First-principles data

Pr₃Si₂S₈Br (C2/c, No. 15) | r2SCAN | average volume per atom 24.0 Å3/atom [measured: volume = 23.20 Å³/atom (diffraction)]
V(CO3)2 (P-1) | r2SCAN+U+rVV10 | average volume per atom 10.1 Å3/atom